Simulation summary

Task: estimate the DFT-PBEsol result for rock-salt lead selenide (Fm-3m, cubic).
Answer: V/N 28.4 Å³/atom
Experiment gives it a volume of 28.45 Å³/atom (120 K, diffraction).

Task: estimate the DFT (LDA) result for cubic thoria (ThO2) (Fm-3m, cubic).
Answer: V/N 14.0 Å³/atom
Measurements on it find a volume of 14.57 Å³/atom (diffraction).

Task: estimate the HSE06+D3 result for hexagonal close-packed ruthenium.
Answer: V/N 12.8 Å³/atom
As measured, it has a volume of 13.57 Å³/atom (diffraction).

Q: What does DFT-PBE give for cubic La2O3 (Ia-3)?
A: The V/N is 18.6 Å³/atom.
As measured, it has a volume of 18.62 Å³/atom (diffraction).

Task: estimate the DFT-HSE06 result for wolframite-type indium tantalate.
Answer: V/N 12.0 Å³/atom
When it is measured, the volume is 11.98 Å³/atom (diffraction).

Q: What does B3LYP give for orthorhombic barium zinc fluoride (BaZnF4) (Cmc21, orthorhombic)?
A: The V/N is 15.7 Å³/atom.
When it is measured, the volume is 14.81 Å³/atom (100 K, diffraction).

Q: What does HSE06+D3 give for tetragonal K2Se6Sn2Zn (P4/ncc, tetragonal)?
A: The V/N is 28.1 Å³/atom.
Experiment gives it a volume of 29.55 Å³/atom (293 K, diffraction).

Q: What does BLYP give for green phase BaCuDy2O5?
A: The V/N is 14.6 Å³/atom.
Measurements on it find a volume of 13.81 Å³/atom (diffraction).